Simulation summary

r²SCAN predicts that CsSc(HPO4)2 (P21/c, No. 14) has a P 3p orbital occupancy per atom of 1.1, a VBM-referenced center of mass of the occupied P 3p partial DOS of -4.99 eV, an O 2p orbital occupancy per atom of 5.0 and a VBM-referenced center of mass of the occupied O 2p partial DOS of -2.74 eV. r2SCAN+U+rVV10 predicts that KPbFe2I8 (P1, No. 1) has a Fe–I nearest-neighbor distance of 2.54 angstrom, a Pb–I nearest-neighbor distance of 3.10 angstrom and a K–I nearest-neighbor distance of 3.68 angstrom. r2SCAN+rVV10 shifted to the HSE06 gap gives TlGdMnS3 (Cmcm) a photon energy hν at the 1 per micron onset of direct absorption of 3.08 eV, a calculated offset of the absorption onset above the band gap of 0.31 eV, a photon energy hν at the 10 per micron onset of direct absorption of 3.22 eV, an α_direct at λ = 589 nm of 0.00 per μm and a limiting efficiency of a 0.5-micrometre-thick solar cell based on the direct absorption spectrum of 3.7 %. r²SCAN gives pyrochlore Naples yellow a ρ of 8.32 g/cm³. r²SCAN predicts that NiPdS2 (P-4m2, No. 115) has a shear modulus μ of 22.5 GPa, a Young's modulus E of 63.2 GPa, a Poisson's ratio σ of 0.41, a ρ of 5.55 g/cm³, a B of 106 GPa and a universal elastic anisotropy index of 6.1. r²SCAN gives La4CuGe8 (Pmm2, No. 25) a La 5d orbital occupancy per atom of 2.2, a mean energy of the filled lanthanum 5d states measured from the Fermi level of -2.26 eV, a La 4f orbital occupancy per atom of 0.2, a mean energy of the filled lanthanum 4f states measured from the Fermi level of -1.53 eV, a Cu 3d orbital occupancy per atom of 9.6 and a mean energy of the filled copper 3d states measured from the Fermi level of -3.66 eV. r2SCAN+rVV10 predicts that Ag5Bi2Br12 (P-1, No. 2) has a Bader partial charge averaged over Ag sites of 0.56 e, a Bader partial charge averaged over Bi sites of 1.49 e and a Bader partial charge averaged over Br sites of -0.48 e. r²SCAN predicts that Sc3Fe2Si3 (Cmcm) has a max. atomic-sphere spin moment ms of 1.81 Bohr magnetons and an energy of the most stable non-altermagnetic spin configuration with respect to the most stable altermagnetic one of -33 meV per magnetic atom. r²SCAN gives barium bismuthate (R3, No. 146) a calculated direct gap Eg^dir of 2.08 eV and a bandgap calculated with spin–orbit coupling (SOC) of 1.99 eV. r2SCAN+rVV10 predicts that Ba2SrMgO (P4/mmm) has an oxygen electric field gradient (Vzz) of -0.79 ×10²¹ V/m², an electric field gradient asymmetry η at the oxygen nucleus of 0.00, a modulus of the oxygen nuclear quadrupole coupling e²Qq/h of 0.491 MHz and a highest nuclear quadrupole resonance frequency of oxygen of 0.147 MHz. HSE06 gives CoPuO4 (Cmmm, No. 65) a calculated bandgap energy of 0.00 eV. HSE06 gives PbCd2ZnF8 (P2/m, No. 10) a calculated bandgap energy of 4.92 eV. r2SCAN+rVV10 shifted to the HSE06 gap predicts that vacancy-ordered double perovskite cesium hafnium bromide has a long-wavelength refractive index of 1.88, an electronic part of the relative permittivity (εel) of 3.54, a n(589 nm) of 1.93, an Abbe number of 24, a photon energy hν at the 1 per micron onset of direct absorption of 4.53 eV and a calculated offset of the absorption onset above the band gap of 0.15 eV. HSE06 predicts that Na3Tm2BiTe6 (C2/m, No. 12) (remark: 4f levels left out) has a calculated direct gap Eg^dir of 2.77 eV. r²SCAN predicts that Sc3ZrGe2C2 (P3m1, No. 156) has a plasma frequency ωp of 4.32 eV, a vF,rms of 7.57 ×10⁵ m/s, a product of electrical resistivity ρ and carrier mean free path λ of 21.3 ×10⁻¹⁶ Ω m², a smallest principal plasma frequency of 0.82 eV, a Drude plasma energy (maximum over directions) of 5.25 eV and a figure of merit ρλ along the optimal transport axis of 14.3 ×10⁻¹⁶ Ω m². r²SCAN predicts that La3RhAuO (P21/m, No. 11) has a DOS at the Fermi level of 0.55 per eV per atom. r²SCAN predicts that Ra2Ag5AmS6 (C2/m) has an Ag–S nearest-neighbor distance of 2.40 angstrom, an Am–S nearest-neighbor distance of 2.83 angstrom and a Ra–S nearest-neighbor distance of 3.26 angstrom. r²SCAN predicts that ordered Mg0.5Hg0.5S (Cm, No. 8) has a m*_DOS (electrons) of 0.21 m_0, an effective density of states at the conduction band edge at 300 K of 2.4e+18 cm⁻³, a ΔE to next CB of 1.36 eV, an effective mass of holes of 0.82 m_0, a valence band DOS mass of 1.4 m_0 and a valence band effective density of states Nv at 300 K of 4.1e+19 cm⁻³. In experiments on ErMnGe (Pnma), the volume is 19.19 Å³/atom (diffraction). r²SCAN predicts that ErMnGe (Pnma, No. 62) has a V/N of 19.3 Å^3/atom. r²SCAN gives V2MoRh (P4/mmm) a plasma frequency ωp of 4.27 eV, a vF,rms of 3.28 ×10⁵ m/s, a product of electrical resistivity ρ and carrier mean free path λ of 9.75 ×10⁻¹⁶ Ω m², a smallest principal plasma frequency of 4.26 eV, a Drude plasma energy (maximum over directions) of 4.28 eV and a figure of merit ρλ along the optimal transport axis of 9.61 ×10⁻¹⁶ Ω m². r2SCAN+rVV10 gives Y6CoCl10 (P-1) an Y 4d orbital occupancy per atom of 1.8, a VBM-referenced center of mass of the occupied Y 4d partial DOS of -3.04 eV, a Co 3d orbital occupancy per atom of 7.8, a VBM-referenced center of mass of the occupied Co 3d partial DOS of -1.90 eV, a Cl 3p orbital occupancy per atom of 5.4 and a VBM-referenced center of mass of the occupied Cl 3p partial DOS of -5.76 eV. r2SCAN+U gives SrFeF4 (I4/mcm, No. 140) a shear modulus μ of 26.1 GPa, a Young's modulus E of 69.6 GPa, a Poisson's ratio σ of 0.33, a ρ of 4.12 g/cm³, a B of 68.3 GPa and a universal elastic anisotropy index of 0.23. HSE06 predicts that RbAgRu2O8 (C2/m, No. 12) has a calculated direct gap Eg^dir of 0.93 eV. r2SCAN shifted to the HSE06 gap gives Ba4Ce3O10 (I4/mmm) a long-wavelength refractive index of 2.00, an electronic part of the relative permittivity (εel) of 4.00, a n(589 nm) of 2.05, a Δn(λ → ∞) of 0.035, a birefringence at 589 nm of 0.038 and an Abbe number of 29.